Within DFT-r2SCAN, a (100)-oriented slab of Pd$_8$SbTe$_2$ (about 7 Å thick (on the ordered crystal's own axes)) is found to have an average DOS within approximately ±0.2 eV of the Fermi level of 0.356 states/eV per atom. Within SCAN+rVV10, a neutral He interstitial in Y8CP3Se3 (R-3m) (30-atom cell) is found to have an average DOS within approximately ±0.4 eV of the Fermi level of 0.431 states/eV per atom. The (001) surface of Ag8Sn (I4/mmm) (8.1 Å film) was studied in r2SCAN+SOC (remark: doubtful: it includes the strain energy of another functional's geometry), where its specific surface energy equals 0.92 J m-2. Within PET-OMat-S (machine-learned potential), a (100)-oriented surface of AgAuSc (P4/nmm, tetragonal) (5.3 Å film) is found to have a specific surface energy of 1.41 J m-2. NiCo$_3$Fe$_3$ (R3m, rhombohedral) was studied in SevenNet-l3i5 (machine-learned potential) (remark: without LO-TO splitting), where its highest Γ-point phonon frequency equals 357 cm-1. Within DFT-HSE06, $\mathrm{Va_{Mg}}^{0}$ (site 4 of 4) in Sn$_6$Pt$_5$Mg$_4$ (Cm, monoclinic) (45-atom cell, from the pure elements) (remark: doubtful: it includes the strain energy of another functional's geometry) is found to have a ΔE$_f$ of 2.49 eV. Within DFT-HSE06, a (11$\bar{2}$0)-oriented surface of In$_4$N$_3$As (P3m1, trigonal) (3.7 Å film) is found to have a calculated E$_g$ of 2.22 eV. Within BEEF-vdW, a (11$\bar{2}$0)-oriented surface of GaCuMn (P6$_3$/mmc, hexagonal) (8.2 Å film) is found to have an average DOS within approximately ±0.2 eV of the Fermi level of 0.710 states/eV per atom, a spin polarisation near the Fermi level of -38.62 % and a largest local magnetic moment (spin contribution) of 3.602 Bohr magnetons. Within DFT-r2SCAN, Zn substituting for Ge in Co6SiGe2 (P-62m) (1 in 6) (remark: doubtful) is found to have a net spin magnetization integrated over the cell of 22.52 Bohr magnetons. Within MVS, ScPdCuSn (F-43m) is found to have an average DOS within approximately ±0.2 eV of the Fermi level of 0.340 states/eV per atom and an average Fermi velocity of 5.514 10⁵ m/s. $\mathrm{Va_{S}}^{0}$ (site 4 of 6) in Sn$_3$TiS$_6$Se$_2$ (P3m1, trigonal) (36-atom cell) was studied in DFT (LDA) (remark: doubtful: the moment doesn't fit the electron count, so bands are partly filled on this k-mesh), where its net spin magnetization integrated over the cell equals 1.831 Bohr magnetons and its largest local magnetic moment (spin contribution) equals 0.650 Bohr magnetons. A neutral C interstitial in GeSi7C7Sn (Pmm2) (32-atom cell) was studied in DFT-r2SCAN, where its displacement d$_{max}$ of the most displaced host atom equals 0.744 angstrom. Within vdW-DF3-opt1, ordered ZnSnP$_{0.5}$Sb$_{0.5}$Bi (P1, triclinic) (remark: doubtful: it includes the strain energy of another functional's geometry) is found to have a heat of formation of 0.02 eV atom⁻¹. Within DFT-PBEsol, a (11$\bar{2}$0)-oriented surface of AgAu$_2$RhSc$_4$ (R$\bar{3}$m, rhombohedral) (4.7 Å film) is found to have a specific surface energy of 1.24 J m-2. Within PET-OMat-S (machine-learned potential), V4Mo5 (I4/mmm) is found to have an elastic constant C$_{44}$ of 47.82 GPa, a Poisson's ratio (Hill) of 0.363, a speed of sound (longitudinal, polycrystalline) of 6.001 km/s, a speed of sound (shear waves, polycrystal) of 2.781 km/s and a Debye temperature from elastic constants of 380.9 K. Within DFT-HSE06, $\mathrm{As_{Te}}$ in MgTe (Imm2, orthorhombic) (under +0.5% of biaxial strain in the (110) plane, 1 in 16) is found to have a calculated widest DOS gap near the Fermi level E$_F$ of 2.454 eV and a largest local magnetic moment (spin contribution) of 0.257 Bohr magnetons. In the lab, undoped MgTe (F-43m) shows a band gap of 3.67 eV (2 K). Within DFT-PBEsol, ordered AlAs$_{0.4}$Sb$_{0.6}$ (Cm, monoclinic) (remark: doubtful) is found to have a hole eff. mass (directional harmonic avg.) of 0.198 m₀. Within DFT-PBEsol, Y6SiS5 (C2/m) is found to have a heat of formation of -1.97 eV atom⁻¹. $\mathrm{S_{O}}$ (site 5 of 5) in H$_2$CuSeO$_5$ (P$\bar{1}$, triclinic) (1 in 20) was studied in DFT-HSE06 (remark: doubtful: it includes the strain energy of another functional's geometry), where its substitution energy E$_{sub}$ equals 2.23 eV. $\mathrm{Ge_{i}}^{0}$ in Mn$_4$GeS$_8$ (R$\bar{3}$m, rhombohedral) (26-atom cell) was studied in PBEsol+DMFT, where its largest lasting magnetic moment of any d shell in the paramagnetic regime equals 4.119 Bohr magnetons and its largest instantaneous d-shell moment m$_{inst}$ equals 4.211 Bohr magnetons. Al$_2$WV$_3$C$_2$ (P3m1, trigonal) was studied in N12, where its average DOS within approximately ±0.4 eV of the Fermi level equals 0.600 states/eV per atom. $\mathrm{Va_{Te}}^{0}$ in Sc$_5$Ge$_2$Te$_2$ (Cmce, orthorhombic) (36-atom cell) was studied in r2SCAN+D3(BJ), where its average DOS within approximately ±0.4 eV of the Fermi level equals 0.848 states/eV per atom. Within DFT-PBEsol, a (001)-oriented slab of Sn$_4$CdSe$_5$ (about 15 Å thick ({100} on the underlying cubic axes)) is found to have a lattice constant a of 4.179 angstrom, an avg. NN distance r$_{NN}$ of 2.858 angstrom and a thickness d from the bottommost to the topmost atom of 11.59 angstrom. Ca6SO2Cl6 (P-31m) was studied in r2SCAN+D3(BJ), where its volume per atom equals 22.4 A^3/atom.